{"formula": "tetragonal SiS2", "sg": "P4_2/nmc", "case": "2D sheet, 2 layers thick", "xc": "PBE+D3(BJ)", "remark": "doubtful", "harmonic mean of the directional hole effective masses [m_0]": 0.619}
{"formula": "trigonal LiNbO3", "experiment": "volume 10.62 Å³/atom (diffraction)", "xc": "PET-OMat-S+D3(BJ) (machine-learned potential)", "volume per atom [Å³ per atom]": 10.7}
{"formula": "trigonal CsAlMo2O8", "sg": "P-3m1", "case": "V_Mo^×, 36-atom supercell, referenced to the pure elements", "xc": "r²SCAN", "remark": "doubtful: it includes the strain energy of another functional's geometry", "E_form [eV]": 17.22}
{"formula": "PtSiS", "sg": "P213", "xc": "r²SCANh", "theoretical maximum gap around the Fermi energy [eV]": 2.041, "theoretical electronic gap between occupied and empty levels [eV]": 2.041}
{"formula": "TiCoBi", "sg": "F-43m", "case": "(110) surface, 8.4 Å film", "xc": "PBEsol", "ionization potential (IP) [eV]": 4.26}
{"formula": "Pt2GeSi", "sg": "Pmc21", "xc": "LDA", "lowest zone-center optical phonon frequency (negative if imaginary) [cm-1]": 12.64}
{"formula": "cubic AgPdAl2(110) slab", "sg": "Fm-3m", "case": "6.6 Å thick film", "xc": "r²SCAN", "density of states N(E) averaged over approximately EF ± 0.2 eV [states/eV per atom]": 0.369}
{"formula": "chalcopyrite CuGaS2", "experiment": "static permittivity 7.6", "xc": "r²SCAN", "remark": "doubtful", "ε(0)": 9.8}